Simulation summary

compound, symmetry, method, E_form [eV per atom], measured
Ca2LaO6Ta, Pc, DFT-r2SCAN, -3.4, -
potassium niobate (KNbO3), Amm2, DFT-r2SCAN, -2.8, "formation enthalpy = -1336 kJ/mol (orthorhombic perovskite, powder, 298 K, oxide melt solution calorimetry with thermochemical cycle)"